When a 2D sheet of indium monoselenide (InSe) is calculated with PBE, the electron effective mass is 0.18 m_e.
When hexagonal Ga2 O5 Zn2 (P6₃/mmc) is calculated with SevenNet-0 (machine-learned potential), the formation energy is -1.66 eV/atom.
When rhombohedral B1 Be2 Cs1 F2 O3 (R32) is calculated with HSE06@PBE, the theoretical band gap is 7.92 eV. When B1 Be2 Cs1 F2 O3 (R32) is measured, the optical gap is 8.23 eV (UV absorption edge).
We ran r²SCAN+SOC on orthorhombic Br4 Cs1 K1 Pd1 (Pmmm) and found that its theoretical smallest direct gap is 1.456 eV.
We ran PBEsol on HfGe2SiO8 (Cmmm) (+3.6% uniaxial strain along [010]) and found that its longest distance from Hf to its first shell of neighbours is 2.112 Å and its mean transverse strain is -0.235 %.
We ran MACE-MPA-0 (machine-learned potential) on trigonal silica (SiO₂) (P3₂21) (at p = 9 GPa) and found that its enthalpy relative to the rutile structure is 35.76 meV/atom.
When ScAl4GaN6 (P3m1) is calculated with PBEsol, the formation energy is -1.35 eV/atom.
We ran LDA on rock-salt TaC (Fm-3m) (-0.75% uniaxial strain along [111]) and found that its density of states at the Fermi level is 0.323 states/eV per atom and its mean Fermi velocity is 9.497 10⁵ m/s.
We ran LDA on hexagonal Na1 O9 Sb3 (P6/mmm) and found that its density of states within about 0.4 eV of the Fermi level is 0.509 states/eV per atom.
When CdHg4S5 (I-4m2) (+3% uniaxial strain along [110]) is calculated with PBE, the lattice constant a is 4.277 Å, the lattice constant c is 29.50 Å, the density is 6.622 g/cm³, the mean distance to the nearest neighbour is 2.595 Å, the shortest distance from S to its first shell of neighbours is 2.579 Å and the longest distance from S to its first shell of neighbours is 2.603 Å.
When trigonal Re1 S2 Se2 V1 (P3m1) is calculated with PBEsol, the magnetic moment is 0.00 μB/atom.
We ran MACE-MPA-0 (machine-learned potential) on rhombohedral Al2 Ga1 O6 Sc1 (R3) and found that its elastic constant C44 is 90.38 GPa, its Poisson's ratio (Hill average) is 0.288, its longitudinal speed of sound in a polycrystal is 8.597 km/s, its transverse speed of sound in a polycrystal is 4.687 km/s and its elastic Debye temperature is 727.4 K.